Simulation summary

* RbAuSe [No. 63], [001], [010] shear strain component = +3%: GW (G0W0@PBE) calculated band gap E_g 2.95 eV
* YHf2Ta [Pmm2]: LDA calculated band gap E_g 0.00 eV
* antifluorite lithium selenide: PBEsol calculated band gap E_g 2.84 eV
* WMo2Si6 [No. 21]: HSEsol calculated band gap E_g 0.42 eV
* ordered InGa0.5Al0.5O3 [No. 8], -1% [010] uniaxial strain: HSE06@PBE calculated band gap E_g 3.00 eV
* Au3Cu3Bi2 [No. 38]: LDA calculated band gap E_g 0.00 eV
* InGaCdO4 [No. 160]: mBJ calculated band gap E_g 2.41 eV
* ordered GaSe0.75S0.25 [No. 156], [11-20], [0001] shear strain component = +5.4%: HSE06@PBE calculated band gap E_g 1.61 eV
* Ca2IrO4 [No. 64]: optB88-vdW calculated band gap E_g 0.00 eV
* fluorite hafnium oxide: GW (G0W0@LDA) calculated band gap E_g 5.64 eV; vs expt.: HfO2 (amorphous): band gap = 5.7 eV (electron energy loss spectroscopy)
* LaTiSi2 [No. 31], biaxially strained by +0.5% in the (001) plane: PBE calculated band gap E_g 0.00 eV
* Ca2CdGeO5 [No. 25], [100], [001] shear strain component = +3%: PBE calculated band gap E_g 1.85 eV
* GeSi2 [No. 164], +2.4% [1-100] uniaxial strain: HSE06@PBE calculated band gap E_g 0.97 eV
* CdHgS2 [P3m1]: B3LYP calculated band gap E_g 1.41 eV
* CuBi [No. 166], cell parameters taken from CuIn: r2SCAN calculated band gap E_g 0.00 eV; vs expt.: unstrained CuBi (NiAs type, P63/mmc): band gap = 0 eV (a metal, no gap)
* InGaO3 [R32]: GW (G0W0@PBE) calculated band gap E_g 2.59 eV; vs expt.: InGaO3 (β-Ga2O3 type, C2/m): band gap = 3.3 eV (approximate)
* KSbO2 [No. 15]: HSE06@PBE calculated band gap E_g 2.87 eV
* MgCd2Zn3O6 [No. 8]: HSE06@PBE calculated band gap E_g 2.11 eV
* Pt2CuAl [No. 123], biaxially strained by -0.5% in the (100) plane: PBE calculated band gap E_g 0.00 eV
* clinosafflorite (cobalt diarsenide): r²SCANh (remark: doubtful: the step to a band edge, which was taken from another method's bands, may not hold here) calculated band gap E_g 0.62 eV; vs expt.: band gap = 0.35 eV (thermal gap, approximate)
* ordered Cd0.5Zn0.5Se [No. 8], (001)-plane biaxial strain: -2.4%, cell clamped out of plane: PBEsol calculated band gap E_g 0.87 eV; vs expt.: unstrained Cd0.5Zn0.5Se (alloy, F-43m): band gap = 2.1 eV (experimental value quoted from Adachi's 2009 compilation)
* K2GeAs2 [No. 72], biaxially strained by +1% in the (001) plane: HSE06@PBE calculated band gap E_g 1.52 eV
* ordered Si0.25Ge0.75 [No. 156]: PBE calculated band gap E_g 0.16 eV
* InTe (indium monotelluride) [No. 187]: GW (G0W0@PBEsol) calculated band gap E_g 0.65 eV; vs expt.: InTe (tetragonal TlSe-type, I4/mcm): band gap = 0.4 eV (77 K, scanning tunnelling spectroscopy)